Simulation summary

orthorhombic GaAlP₂ in Pmc2₁, no. 26 by PET-MAD-S 1.6+D3(BJ) (machine-learned potential) => volume 20.1 Å³ per atom
hexagonal TaNbC₂ in P-6m2, no. 187 by PET-MAD-S 1.6 (machine-learned potential) => volume 11.7 Å³ per atom
BaSrZnMoO6 in R-3m, 2 + 2 superlattice by DFT-LDA => volume 12.4 Å³ per atom
TaNbAsP in Cm, 1 + 1 superlattice by SevenNet-0 (machine-learned potential) => volume 17.0 Å³ per atom
Sr2CuO2Br in R-3m by DFT-LDA => volume 20.8 Å³ per atom [measured: volume = 22.21 Å³/atom (diffraction)]
hexagonal NbWSe₄ in P-6m2, no. 187 by PBE+D3(BJ) => volume 20.4 Å³ per atom
orthorhombic Na₂Mg₂SbAs in Pmma, no. 51, 1/1 SL by PET-MAD-S 1.6 (machine-learned potential) => volume 25.0 Å³ per atom
rhombohedral CuRh in R-3m, no. 166, 1/1 SL by DFT (PBE) => volume 13.3 Å³ per atom
trigonal AlGaAs₂ in P3m1, no. 156, 1/1 SL by rev-vdW-DF2 => volume 23.6 Å³ per atom
tetragonal Mg₃Zn₃S₂Se₄ in P-4m2, no. 115, 1/1 SL by r2SCAN meta-GGA => volume 23.3 Å³ per atom
orthorhombic Ag₂InGaSe₄ in P222₁, no. 17, 2/2 SL by r2SCAN meta-GGA => volume 26.5 Å³ per atom
monoclinic CdMg₃Se₄ in Cm, no. 8 by TPSS => volume 27.5 Å³ per atom
hcp Pd in P6₃/mmc, no. 194 by MEAM (force field) => volume 14.7 Å³ per atom [measured: Pd (Fm-3m): volume = 14.75 Å³/atom (diffraction)]
2H-CuScO₂ by MACE-MPA-0 (machine-learned potential) => volume 13.1 Å³ per atom [measured: volume = 12.77 Å³/atom (100 K, diffraction)]
rhombohedral LaAlO₃ in R-3c, no. 167 by DFT (PBEsol) => volume 10.8 Å³ per atom [measured: volume = 10.85 Å³/atom (diffraction)]
trigonal SnGeS₃Se in P3m1, no. 156, 1/1 SL by PET-MAD-S 1.6+D3(BJ) (machine-learned potential) => volume 22.1 Å³ per atom
tetragonal PbGeSn₂S₂Se₂ in P4/mmm, no. 123, 2/2 SL by DFT-LDA => volume 23.8 Å³ per atom
trigonal In₂AlGaSSe₃ in P3m1, no. 156, 2/2 SL by PBE+D3(BJ) => volume 25.9 Å³ per atom
monoclinic InGaN₂ in Cm, no. 8 by PET-OMat-S (machine-learned potential) => volume 13.8 Å³ per atom
tetragonal MgZnO₂ in P-4m2, no. 115, 4/4 SL by rigid-ion Morse (force field) => volume 11.9 Å³ per atom
monoclinic HfTiZr₂N₄ in Cm, no. 8, 1/1 SL by r2SCAN meta-GGA => volume 11.4 Å³ per atom
HfSnGeSiO8 in P2, 2 + 2 superlattice by MACE-MPA-0 (machine-learned potential) => volume 10.3 Å³ per atom
hexagonal BaLaAl₂Si₂ in P6mm, no. 183, 1/1 SL by PET-OMAD-S (machine-learned potential) => volume 24.9 Å³ per atom
orthorhombic AlGaPAs in Pmm2, no. 25, 1/1 SL by MACE-MPA-0 (machine-learned potential) => volume 22.1 Å³ per atom
monoclinic Na₆ZnAl₂ in C2/m, no. 12 by SevenNet-l3i5 (machine-learned potential) => volume 27.7 Å³ per atom
Ga2AlInO6 in Cm, 1 + 1 superlattice by SevenNet-l3i5 (machine-learned potential) => volume 11.6 Å³ per atom
cubic CsPbBr₃ by PET-OMAD-S (machine-learned potential) => volume 40.5 Å³ per atom [measured: volume = 40.45 Å³/atom (diffraction)]
orthorhombic BaAl₂Ga₂ in Cmm2, no. 35, 2/2 SL by PET-OMAD-S (machine-learned potential) => volume 22.2 Å³ per atom
hexagonal HfZrW₂N₄ in P-6m2, no. 187, 1/1 SL by DFT (PBEsol) => volume 10.9 Å³ per atom
monoclinic Ni₄Si₃Ge in Pm, no. 6 by DFT (PBE) => volume 12.6 Å³ per atom
tetragonal NbO₂F in P4/mmm, no. 123 by DFT (PBE) => volume 15.5 Å³ per atom
Ag in Fm-3m by DFT (PBEsol) => volume 16.6 Å³ per atom [measured: volume = 17.06 Å³/atom (diffraction)]